Computed values

ZrNbC2 (R-3m) / PBEsol / softest optical mode frequency at q = 0 (negative if unstable) 174.7 cm-1
CoNiAl3 (R3m) / PET-OMat-S (machine-learned potential) / softest optical mode frequency at q = 0 (negative if unstable) 104.2 cm-1
Ti6BSn2 (P-62m) / PBE / D(E) averaged from about 0.2 eV below to about 0.2 eV above E_F 0.670 states/eV per atom
NaScMn2O6 (I-42m) / PBE (remark: not the ground state) / atomic volume 10.0 Å^3/atom
MgCdCl4 (P2/m) / PBEsol+D3 (remark: without LO-TO splitting) / top zone-centre optical mode 326 cm-1
WMoO5 (Amm2), ε_biax = +3.6% in the (001) plane / r2SCAN / D(E) averaged from about 0.2 eV below to about 0.2 eV above E_F 0.446 states/eV per atom / ⟨σ_∥⟩ (tension positive) 16.44 GPa
TiSiC2 (P6_3mc), ε_biax = +1.6% in the (11-20) plane / PBE / directionally averaged hole effective mass (harmonic mean) 1.518 m_0 / E_strain 6.950 meV atom⁻¹ / ⟨σ_∥⟩ (tension positive) 5.886 GPa
CaCu2O2 (I41/amd), +2.25% shear strain between [110] and [001] / PBE+D3 / computed smallest direct gap 1.396 eV
SnS (tin monosulfide), nanosheet / TPSS (remark: doubtful: the k-points may have missed a band edge, or a crossing of bands) / electron affinity χ 2.97 eV
HfTi4N5 (I4/m), -3% biaxial strain in the (100) plane / r2SCAN (remark: doubtful) / E_strain 38.71 meV atom⁻¹
RbCl (rubidium chloride) (Pm-3m) / GW (G0W0@LDA) / computed smallest direct gap 7.871 eV; vs lab value: RbCl (Fm-3m): band gap 8.3 eV
In2BiBr (Imm2) / PBE / D(E) averaged from about 0.2 eV below to about 0.2 eV above E_F 0.292 states/eV per atom / average band velocity magnitude at E_F 7.175 10⁵ m/s
MgZnO2 (Pmc2_1) / r2SCAN / total (electronic + ionic) dielectric constant 7.0
alpha-MoB2 (P6/mmm), -1% biaxial strain in the (0001) plane / PET-OMAD-S (machine-learned potential) / softest optical mode frequency at q = 0 (negative if unstable) 316.0 cm-1
Pt2SiGe (Pmc2_1), under uniaxial strain of -0.75% in the [100] direction / PET-OMAD-S (machine-learned potential) / atomic volume 15.5 Å^3/atom
Mo3ReS4Se4 (Pm), ε_biax = -1.2% in the (001) plane / r2SCAN+D3(BJ) / distance from Mo to its farthest first-shell neighbor 2.565 Å / strain perpendicular to the (001) plane 0.659 %
NbTi3Si8 (Pmm2) / PBEsol / atomic volume 14.1 Å^3/atom
HfTiO4 (hafnium titanate) (P2_12_12) / PBEsol / lattice parameter a 4.693 Å / lattice parameter b 5.062 Å / length of lattice vector c 5.608 Å / density 7.238 g/cm³ / average distance from each atom to its closest neighbor 1.951 Å / smallest first-neighbour distance of oxygen 1.894 Å; vs lab value: HfTiO4 (Pbcn): density 7.21 g/cm³
Ge2SeTe, nanosheet / LDA+SOC / IP 4.49 eV
GaAl2 (C2/c), under 16 GPa pressure / PBEsol / D(E) averaged from about 0.2 eV below to about 0.2 eV above E_F 0.344 states/eV per atom
Sr2NiWO6 (strontium nickel tungstate) (Fm-3m), constrained to the Ba2NiWO6 lattice / PBE0 / computed band gap E_g 4.96 eV; vs lab value: unstrained Sr2NiWO6 (I4/m): band gap 3.3 eV (powder, UV-vis diffuse reflectance)
AlTaO4 (P-4m2), at 16 GPa / r2SCANh / computed band gap E_g 4.43 eV
layered lithium cobalt oxide (R-3m) / LDA / computed smallest direct gap 0.891 eV
TiCr2Ge6 (C222), -4.5% biaxial strain in the (001) plane / PBE / lattice parameter a 4.610 Å / lattice parameter b 7.938 Å / length of lattice vector c 6.814 Å / density 7.827 g/cm³ / average distance from each atom to its closest neighbor 2.595 Å / smallest first-neighbour distance of germanium 2.571 Å
wurtzite cadmium sulfide (P6_3mc) / PBE / VRH shear modulus G 17.50 GPa / Hill Young's modulus E_H 47.38 GPa / elastic tensor component C11 78.86 GPa / elastic tensor component C12 45.04 GPa / elastic tensor component C13 37.70 GPa; vs lab value: shear modulus 15 GPa (hexagonal, 293 K, polycrystal average from single-crystal data), Young's modulus 42 GPa, C11 90.7 GPa, C12 52.08 GPa (hexagonal, single crystal, 298 K), C13 46.16 GPa (hexagonal, single crystal, 298 K)
SiGe (I-4m2), under uniaxial strain of +3% in the [110] direction / MACE-MPA-0 (machine-learned potential) / atomic volume 21.9 Å^3/atom
Al4PAs3 (Pmm2) / PBE (remark: doubtful) / directionally averaged hole effective mass (harmonic mean) 0.282 m_0
elpasolite (dipotassium sodium hexafluoroaluminate) / PBE / lattice parameter a 8.257 Å / density 2.857 g/cm³ / average distance from each atom to its closest neighbor 2.102 Å / smallest first-neighbour distance of fluorine 1.839 Å / distance from F to its farthest first-shell neighbor 1.839 Å; vs lab value: a = 8.118 Å (295 K, powder X-ray diffraction), density 2.99 g/cm³ (elpasolite, measured specific gravity)
CdHgZn2S4 (P3m1), under 6 GPa pressure / PBE / lattice parameter a 3.882 Å / length of lattice vector c 13.08 Å / density 5.564 g/cm³ / average distance from each atom to its closest neighbor 2.367 Å / smallest first-neighbour distance of zinc 2.288 Å / distance from Zn to its farthest first-shell neighbor 2.348 Å
ScGa2BP4 (Pm), under 4 GPa pressure / PBE / atomic volume 18.6 Å^3/atom
W2PtNi (Pmmm), +0.5% biaxial strain in the (001) plane / PBE / atomic volume 14.7 Å^3/atom
CsSbP2O8 (P-3), under uniaxial strain of +0.8% in the [0001] direction / PBEsol / softest optical mode frequency at q = 0 (negative if unstable) 51.34 cm-1 / direction-averaged optical dielectric constant 2.814 / static refractive index n(0) averaged over directions 1.677 / extraordinary minus ordinary refractive index 0.003